First-principles data

Within rev-vdW-DF2, the surface dissociation step CH3CHCHC* + * → CH2CHCHC* + H* on Al/Rh-terminated RhAl(110) (remark: not checked against measurements) is found to have a reaction energy (each species adsorbed separately) of 0.03 eV. Within ωB97M-V//ωB97X-D3(BJ), gaseous W(OMe)4⁻ (doublet, anion of: tetramethoxotungsten) is found to have an electronic energy of the quartet relative to the doublet of 0.44 eV. Within r2SCAN+rVV10, a Ge dangling bond back-bonded to three Ge atoms near the GeO2/Ge(001) interface (0.9 Å into the Ge from interface 1, total charge 0, reaction: Ge• + HF → Ge-F + H) (remark: one path at one site in one model; may include a change elsewhere in the stack; the end is hardly a minimum; not checked against measurements) is found to have an energy of the final state relative to the neutral dangling bond alone and HF in the gas of 1.35 eV. Within rev-vdW-DF2, Rh(CH3C(O)CHC(CH2)O)(acac)2 adsorbed on Rh(111) precovered with 15.9 Si per nm² (1.57 nm² cell, acac: acetylacetonate) (remark: this method missed its lab check on clean surfaces; it binds differently on the clean surface) is found to have a change in adsorption energy from the clean surface (positive if weaker) of 1.00 eV. V_O defect in the interface region of a-HfO2 on a-InGa3Zn2O8 (at a depth of 1.7 Å in amorphous InGa3Zn2O8 from interface 2, with 2 Ga, 1 In and 1 Zn nearest neighbors) was studied in r2SCAN (remark: one site in one model; one charge is only metastable; the glass itself may hold the carrier; a nearby site is lower; a lower state of another sort isn't counted; not converged with the cell's size; a lower structure may be missing; the same calculation in HSE06 missed its lab check), where its transition level above valence band of amorphous InGa3Zn2O8 (+2/+1) equals 2.58 eV. ordinary-density a-SiO2 from a bond-switching model, with one extra Cu atom (in the +2 charge state, mean over the most stable site of each cell) was studied in r2SCAN (remark: the glass is a bond-switching model), where its Bader charge of Cu equals 1.27 e and its net spin moment equals 1 μB. A surface O atom (bonded to Si, and to Sn of the adsorbate; 0.3 Å below the adsorbate-free surface's top heavy atom) beside the adsorbed product of the step Sn-O-H* + Hf(NMe2)4 → Sn-O-Hf(NMe2)3* + HNMe2 (earlier: SnCl4 binds at O-H and loses Cl as HCl, then H2O replaces the grafted group's Cl with OH, releasing HCl (three times)) on α-cristobalite SiO2(101) slab with single (Q3) silanols at a coverage of 4.9 nm⁻² (at a coverage of 0.61/nm²) was studied in r2SCAN+rVV10 (remark: the product may have lower forms), where its bond length O-Si equals 1.60 Å and its bond length O-Sn (to the adsorbate) equals 1.97 Å. A Zn atom (bonded to 5 O at 1.98 to 2.08 Å) in a-In–Ga–Zn–O with cation ratio In:Ga:Zn = 5:1:3 (non-defective cell, melt-quench realization 4) was studied in HSE06 on r2SCAN geometries (remark: such values missed their lab check; a learned potential made the glass), where its quadrupole coupling C_Q of ⁶⁷Zn equals 21.8 MHz. Within LAK on r2SCAN geometries, an O atom (bonded to 2 In and 1 Zn; 3.89 Å from the defect) at an O vacancy holding two H (charge +2; as one H on metal and a hydroxyl; the missing O was bonded to 2 Ga and 1 Zn; nearest metals Ga at 1.8 Å, Zn at 2.0 Å, Ga at 2.7 Å, Zn at 3.1 Å and Zn at 3.6 Å) in low-density a-InGaZnO4 model with ρ = 5.24 g·cm⁻³ (remark: such values missed their lab check; a learned potential made the glass) is found to have a quadrupole coupling C_Q of ¹⁷O of 3.42 MHz. Within ωB97M-V//ωB97X-D3(BJ), gas-phase elimination of atomic fluorine from RuOF3⁺ yielding RuOF2⁺ (remark: not checked against measurements; a ground state's spin is unsure) is found to have a dissociation energy at 0 K of 2.65 eV. Within LAK with a full core hole on r2SCAN geometries, an O atom (neighbours Ga at 1.85 Å (which has 4 O), Ga at 1.87 Å (4 O), Zn at 2.14 Å (3 O), Zn at 2.31 Å (4 O); 2.53 Å from the defect) at an O vacancy (charge 0; the missing O was bonded to 1 Ga and 3 Zn; nearest metals Zn at 1.4 Å, Ga at 1.6 Å, Zn at 2.0 Å, Zn at 2.0 Å and Ga at 3.1 Å) in a-In–Ga–Zn–O with cation ratio In:Ga:Zn = 1:3:2 (remark: such values missed their lab check; a learned potential made the glass) is found to have a shift of the onset of the O K-edge absorption (relative to the same atom without the defect) of 0.24 eV and a shift of the centroid of the O K-edge absorption (relative to the same atom without the defect) of -0.13 eV. one added water molecule (whole or as two hydroxyls) in amorphous In-Ga oxide (In:Ga = 3:1) (at a site beside a void where it rests at charge 0 as two hydroxyls, with O bonded to In at 2.15 Å, In at 2.24 Å, In at 2.39 Å, and O bonded to In at 2.24 Å, In at 2.27 Å, Fermi level at the conduction band minimum, against water vapour) was studied in r2SCAN (remark: a learned potential made the glass; not checked against measurements, and a related check on crystals missed; without dispersion; one site in one model), where its formation energy (charge 0) equals -0.98 eV. Within HSE06-D3(BJ)//r2SCAN+rVV10, the ligand transfer F* + SiCl2(CH3)2 → Cl* + SiFCl(CH3)2, which hands Cl to a top Hf atom (originally bonded to 5 F and 1 O) on a-HfO2 with 6.7 F/nm² (1.19 nm² surface cell) (remark: not checked against measurements; one patch of a glass that a learned potential made; the surface is metastable, as it has a lower form) is found to have an adsorption energy before reaction (negative if bound) of -1.14 eV, a reaction energy (from the separated reactants to the separated products) of -0.24 eV, a reaction energy (from the separated reactants to the adsorbed products, before desorption) of -0.86 eV and a desorption energy of the gaseous product of 0.62 eV. a single Cl_ad on clean W2N(001) (β-Mo2N type, tetragonal) was studied in r2SCAN+rVV10 (remark: this method missed its lab check on barriers; the slab's magnetism may be an artefact; the surface is metastable, as it has a lower form), where its hopping diffusion barrier in the easiest direction equals 0.160 eV. The reaction O-[C4H12NSi]* + Hf(NMe2)4 → O-Hf(NMe2)3* + [C4H12NSi]NMe2* (Hf(NMe2)4 = tetrakis(dimethylamido)hafnium) at a full inhibitor layer of bis(dimethylamino)dimethylsilane (bound by SiMe2(NMe2)2 + H* → SiC4H12N* + C2H7N; 2.3 per nm²), less one molecule per cell, on hydroxylated ZrO2(-111) in the monoclinic phase, with 4.5 bridging OH/nm² (1.33 nm² surface unit cell, gas-phase pressure of 10 Pa) was studied in transition-state theory on r2SCAN+rVV10 (remark: not checked against measurements; an unconfirmed saddle; the product can fall back, so it assumes a further step that takes 1 s; with estimated vibrations), where its log10 of the net rate per site in s⁻¹, ignoring competing reactions (150 °C) equals -32.3, its log10 of the net rate per site in s⁻¹, ignoring competing reactions (250 °C) equals -26.4 and its log10 of the net rate per site in s⁻¹, ignoring competing reactions (350 °C) equals -24.8. A B atom (in B2H5; bonded to 3 H and B, and to Si and Ni of the surface) of reacted B2H6 (split into B2H5 (on Ni and Si) and H (on Si)) on clean (010) face of orthorhombic NiSi (Pnma, shortest axis b) (at a coverage of 0.89/nm²) was studied in r2SCAN+rVV10 (remark: the thin slab distorts; the surface is metastable, as it has a lower form; other products may be lower), where its shortest bond length B-H equals 1.27 Å, its longest bond length B-H equals 1.33 Å, its bond length B-B equals 1.75 Å, its bond length B-Si (to the surface) equals 1.98 Å, its bond length B-Ni (to the surface) equals 2.21 Å and its height above the adsorbate-free surface's top heavy atom equals 1.9 Å. A pair made of a vacancy on the silicon sublattice and interstitial fluorine (V_Si–F_i) in 4H-SiC (4H polytype, charge -2, spin 1/2, on the quasi-cubic site of Si, about Cs symmetry, nucleus: F with 1 C at 1.42 Å, part of the defect, 2.37 Å from the atom with the most spin) was studied in DD-PBE0 on HSE06 geometries, where its isotropic ¹⁹F hyperfine coupling a equals 86.6 MHz, its axial ¹⁹F hyperfine coupling b (A∥ = a + 2b) equals 64.5 MHz and its net spin on the atom (in its Voronoi cell) equals 0.040 electrons. V2AlC [P63/mmc] was studied in r2SCAN+rVV10 on rescaled r2SCAN geometries, where its formation energy equals -0.61 eV per atom. Experimentally, it has a formation enthalpy of -188.3 kJ/mol, or -0.4879 eV/atom (298 K, from measured equilibrium temperature). Within B2GP-PLYP-D3(BJ)//ωB97X-D3(BJ), the gas-phase dissociative electron attachment e⁻ + AlMe(OEt) → AlMe + OEt⁻ (remark: not checked against measurements) is found to have a thermochemical threshold energy at 0 K of 1.81 eV. Within PBE0-D3(BJ)//ωB97X-D3(BJ), the gas-phase dissociation AlMe3(NCMe) → AlMe2(NCMe) + CH3 (NCMe: acetonitrile) (remark: not checked against measurements) is found to have a bond dissociation energy at 0 K of 2.96 eV. Within r2SCAN, fcc Ir Σ11 (113)[1-10] symmetric tilt grain boundary containing F solute (one impurity atom per 0.86 nm²) (remark: only its sign was checked against measurements) is found to have a Rice-Wang change in the work of separation per solute atom (negative if embrittling) (solute left where the cleavage finds it) of -3.04 eV and a change in the work of separation per area (solute left where the cleavage finds it) of -0.57 J/m². Within rev-vdW-DF2//r2SCAN+rVV10, the reaction Ga* + TMEDA(g) → Ga(TMEDA)* (TMEDA = tetramethylethylenediamine) at a top Ga atom (originally bonded to 5 F) on GaF3(01-12) at its fivefold site (2.01 nm² surface cell) (remark: not checked against measurements) is found to have a reaction energy of the ligand's uptake of -2.76 eV. A substitutional germanium impurity at the silicon site (GeSi) in NbSi2 [P6_222] was studied in LAK + defect scattering theory (remark: not checked against measurements), where its residual resistivity in the dilute limit (averaged over directions) equals 0.906 μΩ cm per at.%. Within harmonic transition-state theory on optB88-vdW//rev-vdW-DF2, splitting of chemisorbed CH3CO into adsorbed CH2CO and a hydrogen adatom on Si-terminated CoSi2(111) (remark: the same calculation in rev-vdW-DF2 missed its lab check on barriers) is found to have a log10 of the forward rate constant in s⁻¹ (200 °C) of 0.5, a log10 of the forward rate constant in s⁻¹ (300 °C) of 2.6, a log10 of the forward rate constant in s⁻¹ (400 °C) of 4.1 and a log10 of the backward rate constant in s⁻¹ (300 °C, per site at unit coverages) of 4.2.